Computed values

## alpha-Al2O3 in R-3c
PBE results
bulk modulus: 230 GPa
expt.: bulk modulus = 252 GPa (sapphire, 298 K)

## monoclinic Sn2Ge5Si5 in Pm
MACE-MPA-0 (machine-learned potential) results
bulk modulus: 72 GPa

## rhombohedral CGe2Si7 in R3m
PET-OMat-S (machine-learned potential) results
bulk modulus: 87 GPa

## tetragonal ScSbO4 in I-4
SevenNet-l3i5 (machine-learned potential) results
bulk modulus: 19 GPa

## rhombohedral Pb4Te3Se in R3m
r²SCAN results
bulk modulus: 36 GPa

## In2GaSb3 in Imm2, on the lattice of In2AlSb3
PBEsol results
bulk modulus: 44 GPa

## monoclinic CoPtSi2 in P21
MACE-MPA-0 (machine-learned potential) results
bulk modulus: 207 GPa

## Al2B3As5 in R3m
PET-OMat-S (machine-learned potential) results
bulk modulus: 91 GPa

## rhombohedral zinc chloride (ZnCl2) in R-3m
LDA results
bulk modulus: 29 GPa
expt.: ZnCl2 (phase not stated): bulk modulus = 15.1 GPa (low-pressure phase)

## B2 PtAl in Pm-3m
PBEsol results
bulk modulus: 203 GPa

## gallium antimonide (GaSb)
PBEsol results
bulk modulus: 52 GPa
expt.: bulk modulus = 56.4 GPa (at 298 K, from ultrasonic wave velocities)

## orthorhombic Ni2CuIn3 in Cmmm
PET-OMat-S (machine-learned potential) results
bulk modulus: 92 GPa

## orthorhombic Mn2AlGa2 in Cmmm
MACE-MPA-0 (machine-learned potential) results
bulk modulus: 101 GPa

## trigonal ZrWN in P3m1
SevenNet-0 (machine-learned potential) results
bulk modulus: 203 GPa

## trigonal ZrMoN2 in P3m1
PET-OMat-S (machine-learned potential) results
bulk modulus: 257 GPa

## In5B2P4As3 in R3m
PET-OMat-S (machine-learned potential) results
bulk modulus: 60 GPa

## orthorhombic Ba3Ti2SnO9 in Pmm2
rigid-ion Morse (force field) results
remark: doubtful
bulk modulus: 159 GPa

## B2NP in P-6m2
LDA results
bulk modulus: 95 GPa

## trigonal HfZrTiN3 in P3m1
PET-MAD-S 1.6 (machine-learned potential) results
bulk modulus: 221 GPa

## tetragonal PtCoGeSi in P4mm
PET-OMat-S (machine-learned potential) results
bulk modulus: 174 GPa

## cubic TaMo3C4 in Pm-3m
r²SCAN results
bulk modulus: 344 GPa

## Ti5CN4 in I4/m
MACE-MPA-0 (machine-learned potential) results
bulk modulus: 273 GPa

## trigonal HfSiC2 in P3m1
PET-OMat-S (machine-learned potential) results
bulk modulus: 162 GPa

## hexagonal K2ThF6 in P-62m
r²SCAN results
bulk modulus: 50 GPa

## hexagonal Ni7Si4 in P-6m2
MACE-MPA-0 (machine-learned potential) results
bulk modulus: 180 GPa

## monoclinic SbTaBr8 in P2/m
SevenNet-0+D3(BJ) (machine-learned potential) results
bulk modulus: 15 GPa

## rhombohedral Zn4TeSe3 in R3m
optB88-vdW results
bulk modulus: 60 GPa

## indium nitride (InN)
r²SCAN+rVV10 results
bulk modulus: 142 GPa
expt.: bulk modulus = 140 GPa (wurtzite, X-ray)

## rhombohedral YSc2AlN4 in R-3m
PBEsol results
bulk modulus: 205 GPa

## TaIrAl2 in I-4m2
MACE-MPA-0 (machine-learned potential) results
bulk modulus: 210 GPa

## rhombohedral VMoN2 in R-3m
PET-OMat-S (machine-learned potential) results
bulk modulus: 295 GPa

## monoclinic Ta3Si4C5Ge2 in Cm
MACE-MPA-0 (machine-learned potential) results
bulk modulus: 132 GPa